| compound | symmetry | case | theory | remark | result | measured |
|---|---|---|---|---|---|---|
| GeSiO4 | P21 | neutral O vacancy (V_O) (site 1 of 4), supercell of 24 atoms | PBE+D3(BJ) | - | theoretical largest eigenvalue gap in the neighborhood of the Fermi level 3.920 eV; theoretical HOMO-LUMO gap 3.920 eV | - |
| α-GeSe | Pnma | sheet, 2 layers | rev-vdW-DF2 | - | ionization potential (IP) 4.70 eV | GeSe (orthorhombic layered, Pnma): ionisation energy 5.48 eV (XPS) |
| C | R-3m | two-dimensional crystal, 2L | PBE+D2 | - | cleaving energy 0.38 J/m2 | - |
| PtSeTe | P3m1 | (11-20) surface, 9.8 Å film | PBE | - | mean density of states in a window of roughly ±0.2 eV centred on E_F 0.380 states/eV per atom | - |
| Sn2Si3C2Ge3 | R3m | (11-20) face, 3.7-Å-thick slab | PBEsol | doubtful | mean density of states in a window of roughly ±0.2 eV centred on E_F 0.281 states/eV per atom | - |
| chalcopyrite AgInSe2 | - | neutral antisite In on the Ag sublattice (In_Ag), pure-element reservoirs, 32-atom supercell | PBE | doubtful: it includes the strain energy of another functional's geometry | formation energy E_f 0.84 eV | - |
| Li2TaNbO6 | R3 | - | CHGNet 0.3.0 (machine-learned potential) | - | V/N 11.0 Å³/atom | - |
| SnGe2Se3 | Cm | (010) face, 6.0-Å-thick slab | HSEsol | - | theoretical band gap 1.03 eV | - |